DFT results

crystal  symmetry  case  theory  remark  result  experiment
hcp technetium  P6₃/mmc  at 20 GPa  SCAN  -  mean atomic volume 13.4 Å3/atom  Tc (P63/mmc) at ambient pressure: volume = 14.30 Å³/atom (diffraction)
AlGa3O6  Cm  -  DFT (PBE)  -  mean atomic volume 10.7 Å3/atom  -
orthorhombic Mo₃WN₂  Imm2  -  r2SCAN meta-GGA  -  mean atomic volume 12.1 Å3/atom  -
SnHfSe₂Te₂  -  nanosheet  DFT (PBEsol)  doubtful  electronic DOS in a window of about ±0.2 eV centered on the Fermi energy 0.197 states/eV per atom  -
monoclinic NiPd₂IrSi₄  Pm  -  DFT (PBEsol)  -  enthalpy of formation -0.65 eV atom⁻¹  -
rhombohedral tetratin triphosphide (Sn₄P₃)  R3̄m  +1.5% uniaxial strain along [11-20]  DFT (PBE)  -  cell length a 4.012 Å; c-axis length 35.89 Å; theoretical density 5.599 g cm⁻³; nearest-neighbor distance averaged over all atoms 2.732 Å; minimum first-shell coordination distance d_min of Sn 2.685 Å; maximum distance from Sn to its first-shell neighbors 2.988 Å  unstrained Sn4P3 (As3Sn4 type, R-3m): density = 5.87 g/cm³ (X-ray diffraction); unstrained Sn4P3 (Bi3Se4 type, R-3m): a = 3.968 Å (XRD)
C15 PbAu₂  -  -  revPBE  -  mean atomic volume 22.9 Å3/atom  volume = 20.75 Å³/atom (diffraction)
trigonal W₂Hf₄BN  P3̄m1  -  r2SCAN meta-GGA  -  electronic DOS in a window of about ±0.2 eV centered on the Fermi energy 0.986 states/eV per atom  -
hexagonal CuCo  P6₃/mmc  -  DFT (PBE)  -  cell length a 2.494 Å; c-axis length 8.497 Å; theoretical density 8.885 g cm⁻³; nearest-neighbor distance averaged over all atoms 2.494 Å  -
gamma-TeO2  P212121  +1.6% uniaxial strain along [100]  DFT (PBE)  -  maximum distance from Te to its first-shell neighbors 2.212 Å; mean transverse strain ε_trans -0.116 %  -
tetragonal AlGaIn₂P₄  I4̄  -  GFN1-xTB (tight binding)  -  mean atomic volume 23.8 Å3/atom  -
monoclinic ZrSn₂GeS₄Se₄  C2  -  PET-OMAD-S (machine-learned potential)  without LO-TO splitting  highest-frequency Γ mode without LO–TO splitting 377 cm-1  -
monoclinic WZnO₃  C2/m  -  DFT (PBE)  -  mean atomic volume 11.7 Å3/atom  -
Ta6AuAg  Pm-3  -  SevenNet-l3i5 (machine-learned potential)  -  G_VRH 36.04 GPa; VRH Young's modulus 101.7 GPa; elastic modulus C11 295.3 GPa; elastic modulus C12 139.4 GPa; elastic modulus C44 20.24 GPa  -
SnSiSSe₃  -  nanosheet, +1.2% biaxial strain in its plane  HSE06 hybrid DFT  doubtful  E_vac − E_CBM 5.53 eV  -
GeSi3  Pmn21  -0.75% biaxial strain in the (001) plane  DFT (PBEsol)  -  maximum distance from Ge to its first-shell neighbors 2.395 Å; strain component in the direction normal to (001) 0.590 %  -
zinc-blende gallium arsenide  -  -  GW (G₀W₀@PBE)  -  calculated electronic band gap 0.99 eV  band gap = 1.42 eV (sphalerite, 298 K)
monoclinic Hf₂ThO₆  C2/m  -  r2SCAN meta-GGA  doubtful: two programs disagree under PBEsol  enthalpy of formation -3.87 eV atom⁻¹  -
monoclinic Mo₃Ti₃Ge₅  Cm  -  DFT (PBE)  -  theoretical density 6.507 g cm⁻³; nearest-neighbor distance averaged over all atoms 2.487 Å; cell length a 6.059 Å; b lattice parameter 10.64 Å; c-axis length 6.533 Å; conventional-cell β 105.6 °  -
corundum-type indium oxide  -  -1% biaxial strain in the (0001) plane  DFT (PBE)  -  strain component in the direction normal to (0001) 1.027 %  -
Mo2SSe2Te  P3m1  -0.8% biaxial strain in the (0001) plane  GW (G₀W₀@PBE)  -  calculated electronic band gap 0.90 eV  -
monoclinic Ga₅AlN₆  Cm  -  PET-OMAD-S (machine-learned potential)  -  Debye temperature from elastic constants 631.6 K  -
Tl2TeCl6  Fm-3m  -  MACE-MPA-0 (machine-learned potential)  -  mean atomic volume 31.2 Å3/atom  volume = 28.68 Å³/atom (diffraction)
cubic calcium fluoride (CaF₂)  Fm3̄m  -  DFT-LDA  -  electron effective mass m* 0.55 mₑ  -
trigonal Zn₅MgS₄Te₂  P3m1  +1.5% biaxial strain in the (0001) plane  DFT (PBEsol)  -  strain component in the direction normal to (0001) -0.884 %  -
trigonal Zn₂SSe  P3m1  +3% biaxial strain in the (0001) plane  DFT (PBEsol)  -  strain component in the direction normal to (0001) -1.859 %  -
cubic titanium (Ti)  Im3̄m  -  rSCAN  -  electronic DOS in a window of about ±0.2 eV centered on the Fermi energy 2.223 states/eV per atom; average band velocity magnitude at EF 3.025 10⁵ m/s  -
tetragonal AgNa₂InO₂  I4mm  -  DFT (PBEsol)  without LO-TO splitting  highest-frequency Γ mode without LO–TO splitting 533 cm-1  -
Sr3Zr3Co2Ni2  Cm  +1% biaxial strain in the (100) plane  DFT (PBEsol)  -  electronic DOS in a window of about ±0.2 eV centered on the Fermi energy 0.982 states/eV per atom; strain energy Es 0.977 meV atom⁻¹; average in-plane stress (tensile positive) 0.809 GPa  -
Sr3Hf2SnO9  P4/mmm  at 7.5 GPa  DFT (PBE)  -  calculated lowest direct band-gap energy E_dir 3.576 eV  -
Ta2Nb2Si3Ge  Pm  -  PBEsol+SOC  -  electronic DOS in a window of about ±0.2 eV centered on the Fermi energy 0.402 states/eV per atom  -
trigonal Y₅AsSe₃Te₃  P3m1  -  rVV10  -  electronic DOS in a window of about ±0.4 eV centered on the Fermi energy 0.588 states/eV per atom  -